Calculated properties

ordered Nb₀.₅Ta₀.₅Mo (space group Fm3̄m), in the NbWMo₂ lattice by r2SCAN meta-GGA -> resistivity ρ at 300 K 4 uOhm cm
CsCl-type MgAg, at p = 5 GPa by GGA-PBEsol -> resistivity ρ at 300 K 3 uOhm cm [measured: MgAg (Pm-3m) at ambient pressure: resistivity = 4.873 μΩ cm]
Cu (space group Fm-3m), +1% uniaxial strain along [111] by r2SCAN meta-GGA -> resistivity ρ at 300 K 2 uOhm cm [measured: unstrained Cu (Fm-3m): resistivity = 1.673 μΩ cm (DC)]
AlRu (space group P6₃/mmc), in the AlCu lattice by GGA-PBEsol -> resistivity ρ at 300 K 9 uOhm cm [measured: unstrained AlRu (Pm-3m): resistivity = 14.3 μΩ cm (polycrystal, 300 K, van der Pauw)]
LaB₆ (space group Pm3̄m), (001) in-plane biaxial strain of -1.6% by GGA-PBEsol -> resistivity ρ at 300 K 6 uOhm cm [measured: unstrained LaB6 (simple cubic, CsCl-type, Pm-3m): resistivity = 15 μΩ cm (293 K)]
NbTiMo₂ (space group Fm3̄m) by GGA-PBEsol -> resistivity ρ at 300 K 12 uOhm cm
Ag (space group Fm3̄m), (001) in-plane biaxial strain of -3% by r2SCAN meta-GGA -> resistivity ρ at 300 K 2 uOhm cm [measured: unstrained Ag (fcc, Fm-3m): resistivity = 1.62 μΩ cm (293 K)]
Ti₂CGe MAX phase by GGA-PBEsol -> resistivity ρ at 300 K 16 uOhm cm [measured: resistivity = 30 μΩ cm (211 MAX phase, 300 K)]
AlB2-type ScB₂ (space group P6/mmm), [112̄0], [0001] shear strain component = +1.5% by GGA-PBEsol -> resistivity ρ at 300 K 8 uOhm cm [measured: unstrained ScB2 (P6/mmm): resistivity = 55 μΩ cm]
ScAl₃ (space group Pm3̄m), in the RhAl₃ lattice by GGA-PBEsol -> resistivity ρ at 300 K 3 uOhm cm
rock-salt ZrN by r2SCAN meta-GGA -> resistivity ρ at 300 K 15 uOhm cm [measured: resistivity = 13.6 μΩ cm (rock-salt, bulk, approximate)]
fluorite-type LaH₂ (space group Fm3̄m), (001) in-plane biaxial strain of -1% by GGA-PBEsol -> resistivity ρ at 300 K 16 uOhm cm [measured: unstrained LaH2 (Fm-3m): resistivity = 30 μΩ cm (295 K)]
cubic Laves phase HfW₂ by r2SCAN meta-GGA -> resistivity ρ at 300 K 11 uOhm cm
B32 LiAl, (001) in-plane biaxial strain of -1% by GGA-PBEsol (remark: doubtful) -> resistivity ρ at 300 K 33 uOhm cm [measured: unstrained LiAl (Fd-3m): resistivity = 27 μΩ cm (295 K)]
Ta₂NbCN₂ (space group P3m1) by GGA-PBEsol -> resistivity ρ at 300 K 19 uOhm cm
ordered Mo₀.₅W₀.₅C (space group P3̄m1) by GGA-PBEsol -> resistivity ρ at 300 K 24 uOhm cm